r2SCAN+D4+SOC run on InB3Sb4 (Cm, No. 8) (remark: doubtful: it includes the strain energy of another functional's geometry) finished: formation energy = 0.4 eV per atom
PET-OMat-S+D3(BJ) (machine-learned potential) run on Ga2O3 (R-3), at 9 GPa finished: volume = 10 Å³ per atom [experiment: Ga2O3 (C2/m) at ambient pressure: volume 10.44 Å³/atom (273 K, diffraction)]
LDA run on Mg2Sc6C (Fm-3m), on the lattice of Mg2Sc6O finished: density of states within about 0.2 eV of the Fermi level = 1.396 states/eV per atom
HSE06 run on ordered Ba0.5Ca0.5AuSb (P-3m1, No. 164) finished: calculated band gap = 0.0 eV
r2SCAN run on V2Pb (I4/mmm, No. 139), cell parameters taken from Ta2Pb finished: calculated band gap = 0.0 eV
PBEsol run on Nb4Co (I4/m), on the lattice of Nb4Rh (remark: without LO-TO splitting) finished: highest zone-center phonon frequency = 242 cm⁻¹
rev-vdW-DF2 run on Cd5ZnSe3STe2 (Cm) finished: energy of mixing from Cd5ZnSe4Te2 and Cd5ZnS4Te2 in the Cm structure = 1.470 meV/atom
MS1 run on Ag2PtPd (P4/mmm, No. 123) finished: density of states within about 0.2 eV of the Fermi level = 0.569 states/eV per atom, mean Fermi velocity = 5.991 10⁵ m/s
r2SCAN run on SrRuTeO6 (P312) (remark: doubtful) finished: mean electron effective mass = 2.66 electron masses
HSE06 run on B3PAsSb (P3m1) finished: mean electron effective mass = 0.29 electron masses
r2SCAN run on ordered NaIn0.5Ga0.5Se2 (I-42m, No. 121) finished: volume = 29 Å³ per atom
MACE-MPA-0 (machine-learned potential) run on SrAl (R-3m, No. 166) finished: volume = 37 Å³ per atom
PBEsol run on ordered Hf0.5Ti0.5Zn (P4mm, No. 99) finished: density of states within about 0.2 eV of the Fermi level = 0.739 states/eV per atom, mean Fermi velocity = 3.176 10⁵ m/s, shear modulus (Hill average) = 56.43 GPa, Young's modulus (Hill average) = 145.1 GPa, elastic constant C11 = 178.5 GPa, elastic constant C12 = 60.31 GPa
BLYP+D3(BJ) run on In6AlAs6P (R3m, No. 160) (remark: doubtful: it includes the strain energy of another functional's geometry) finished: formation energy = -0.3 eV per atom
r2SCAN+D3(BJ)-ATM run on Zn3Zr2TiN6 (P31m, No. 157) finished: formation energy = -1.1 eV per atom
SCAN+rVV10 run on OsTlOCl4 (C2/m) finished: density of states within about 0.2 eV of the Fermi level = 0.412 states/eV per atom
TM run on Li3BiS4 (I-42m, No. 121) finished: mean electron effective mass = 0.76 electron masses
HSE06 run on Mg3Rh2Cu (Cmmm, No. 65) finished: density of states within about 0.2 eV of the Fermi level = 0.174 states/eV per atom, shear modulus (Hill average) = 57.62 GPa, Young's modulus (Hill average) = 146.4 GPa, Poisson's ratio (Hill average) = 0.270, longitudinal speed of sound in a polycrystal = 5.358 km/s, transverse speed of sound in a polycrystal = 3.007 km/s
PBEsol run on Ca2RhAl3 (R-3m) finished: formation energy = -0.5 eV per atom
PBEsol on HSE06 bands+SOC run on InBN2 (P-4m2, No. 115), at a pressure of 1.5 GPa finished: electron mobility at 300 K (mean over directions) = 699.0 cm²/(V s), electron mobility at 300 K (in the basal plane) = 714.6 cm²/(V s), electron mobility at 300 K (along c) = 667.8 cm²/(V s), hole mobility at 300 K (mean over directions) = 84.15 cm²/(V s), hole mobility at 300 K (in the basal plane) = 86.25 cm²/(V s), hole mobility at 300 K (along c) = 79.95 cm²/(V s)
PET-OMat-S+D3(BJ) (machine-learned potential) run on InAl7As5P3 (R3m) finished: lowest optical phonon at the zone centre (negative if imaginary) = 31.39 cm⁻¹
PET-OMAD-S+D3(BJ) (machine-learned potential) run on hexagonal LiO (P6_3/mmc, No. 194), -0.5% [11-20] uniaxial strain finished: energy relative to the unstrained cell = 0.103 meV/atom, uniaxial stress, positive in tension = -0.856 GPa
r2SCAN+rVV10 run on BeHgZn3S3Te2 (Cm, No. 8) finished: volume = 23 Å³ per atom
LDA run on Sr4SbBiO (I4mm, No. 107) (remark: doubtful: it includes the strain energy of another functional's geometry) finished: formation energy = -1.7 eV per atom
rMS-RPBEl run on Sb4Se3 (R-3m) finished: density of states within about 0.4 eV of the Fermi level = 0.118 states/eV per atom
MS-B86bl run on BaMgF4 (Cmcm, No. 63) finished: calculated smallest direct gap = 8.053 eV [experiment: BaMgF4 (Cmc21): optical gap 9.5 eV (absorption onset from transmission and excitation spectra)]
r2SCAN run on KLaS2 (P63/mmc) finished: volume = 29 Å³ per atom [experiment: KLaS2 (R-3m): volume 28.79 Å³/atom (300 K, diffraction)]
Tersoff (force field) run on BeO (P4_2/mnm, No. 136), (001) plane strained biaxially by +2.4% finished: volume = 8 Å³ per atom [experiment: unstrained BeO (P42/mnm): volume 6.97 Å³/atom (diffraction)]
HSE06 run on HfAgZn2 (Fm-3m, No. 225) finished: volume = 17 Å³ per atom
r2SCAN run on Rb3Bi3Te2SSe3 (Cm) finished: highest zone-centre vibration of the computed cell = 200.9 cm⁻¹
PBEsol run on CaRh2TlGe (I4mm, No. 107), at a pressure of 5 GPa (remark: without LO-TO splitting) finished: highest zone-center phonon frequency = 292 cm⁻¹
MACE-MPA-0 (machine-learned potential) run on ordered YSc0.5In0.5N2 (P4/mmm, No. 123), (001) plane strained biaxially by +3% (remark: without LO-TO splitting) finished: highest zone-center phonon frequency = 485 cm⁻¹